trigonal Se (P3₁21), at a pressure of 1.5 GPa
functional: SevenNet-l3i5+D3(BJ) (machine-learned potential)
mean atomic volume: 24.2 Å^3/atom
experiment: Se (P3121) at ambient pressure: volume 26.10 Å³/atom (diffraction)

NiCoPtAl3 (P4mm)
functional: PBE
mean atomic volume: 12.9 Å^3/atom

hexagonal MoWS₄ (P-6m2), under biaxial strain of +1.5% in the (0001) plane
functional: MACE-MPA-0+D3(BJ) (machine-learned potential)
mean atomic volume: 18.3 Å^3/atom

CoBiSb (P21/c)
functional: PBE
mean atomic volume: 21.9 Å^3/atom

GePb2 (I-4m2)
functional: PBE
mean atomic volume: 36.9 Å^3/atom

NbP (I41md)
functional: SevenNet-l3i5 (machine-learned potential)
mean atomic volume: 16.1 Å^3/atom

hexagonal AlInO₃ (P6₃/mmc)
functional: PBE
mean atomic volume: 11.3 Å^3/atom

tetragonal BiNaS₂ (P4/mmm), at a pressure of 4 GPa
functional: r2SCAN
mean atomic volume: 21.5 Å^3/atom